- MgZn5O6 (R3, no. 146), -3% (10-10) biaxial strain: PBEsol+D3(BJ) calculated smallest direct gap 1.231 eV
- greenockite (cadmium sulfide): HSE03 calculated smallest direct gap 1.950 eV; vs experimental value: band gap = 2.4 eV (greenockite)
- ReSeTe (P-3m1, no. 164): DFT (PBE) (remark: doubtful: it includes the strain energy of another functional's geometry) heat of formation 0.18 eV/atom
- TaMoCN (P3m1, no. 156): DFT (PBE) mean density of states in a window of roughly ±0.2 eV centred on EF 0.280 states/eV per atom, average band velocity magnitude at EF 3.563 10⁵ m/s
- ordered HfS1.5Se0.5 (P3m1, no. 156): PBE+D3(BJ) average electron effective mass 0.57 m_0
- GaAlSb2 (Pmc21): PET-OMAD-S (machine-learned potential) Debye temperature ΘD from the average sound velocity 251.4 K
- ordered LiTa0.5Nb0.5O3 (R3, no. 146), -1% [0001] uniaxial strain: DFT (PBEsol) lattice parameter along the a axis 5.153 Å, c lattice constant 13.65 Å, theoretical density 6.087 g/cm^3, average nearest-neighbour interatomic distance 1.932 Å, minimum first-shell coordination distance d_min of Li 2.035 Å, longest Li–neighbour distance in the first coordination sphere 2.277 Å
- Pb2SnTiO6 (Pmm2, no. 25), +2.25% shear, axes [100] and [001]: CHGNet 0.3.0 (machine-learned potential) strain-induced change in total energy 0.591 meV per atom, τ 0.518 GPa
- 2H-tin disulfide: PBE+D3(BJ) relative energy E_rel (reference: P63mc structure) -1.15 meV per atom
- Hf2SiN4 (Cc, no. 9): DFT (PBE) avg. NN distance at the Hf site (4 neighbors) 2.138 Å
- AlYO3 (P3m1, no. 156), 6 GPa: DFT (PBEsol) lowest Γ-point phonon frequency excluding acoustic modes (imaginary reported as negative) 153.7 cm⁻¹
- CuScNF (P3m1): BLYP (remark: without LO-TO splitting) highest phonon wavenumber at q = 0 (without LO–TO splitting) 577 cm⁻¹
- B2 ScAg: PBE+D2 bulk modulus B 82 GPa
- Sb2Te3 (antimony telluride), 2D slab: PBE+D3(BJ) ionization potential 4.91 eV
- Ba3Hf2SnO9 (P4/mmm, no. 123): DFT (PBEsol) hole effective mass (harmonic mean over directions) 1.277 m_0
- BaCaTi2O6 (P4/mmm), +3% biaxial strain in the (001) plane: CHGNet 0.3.0+D3(BJ) (machine-learned potential) strain-induced change in total energy 20.79 meV per atom, average of the two in-plane principal stresses (tension taken as positive) 8.941 GPa
- Ga3Al2InN3P3 (P31m, no. 157), +3% (11-20) biaxial strain: DFT (PBEsol) strain-induced change in total energy 17.20 meV per atom, average of the two in-plane principal stresses (tension taken as positive) 6.063 GPa
- InGaAlP3 (P3m1, no. 156), +3.6% shear, axes [1-100] and [0001]: DFT (PBE) hole effective mass (harmonic mean over directions) 0.252 m_0, strain-induced change in total energy 3.373 meV per atom, τ 1.337 GPa
- Nb2Se5 (P2/m, no. 10), 2 GPa: revTPSS calculated bandgap energy 0.00 eV
- ZrO2 (Pnma): B3LYP calculated bandgap energy 6.27 eV; vs experimental value: ZrO2 (P21/c): band gap = 5.5 eV
- ordered Hf0.2Zr0.8O2 (I4/mmm, no. 139): DFT (PBEsol) heat of formation -3.54 eV/atom
- ordered W0.25Mo0.75Te2 (P-6m2, no. 187): rev-vdW-DF2 heat of formation -0.21 eV/atom
- CdSn3O4 (Pmm2, no. 25), 4.5 GPa: r2SCAN+rVV10 (remark: doubtful) mean density of states in a window of roughly ±0.2 eV centred on EF 0.090 states/eV per atom
- ordered AgInSe0.5Te1.5 (Pm, no. 6), 58% unlike-species pairs, Pm ordering: PBE+D3(BJ) (remark: doubtful: it includes the strain energy of another functional's geometry) total energy with respect to the C2-ordered phase 30.69 meV per atom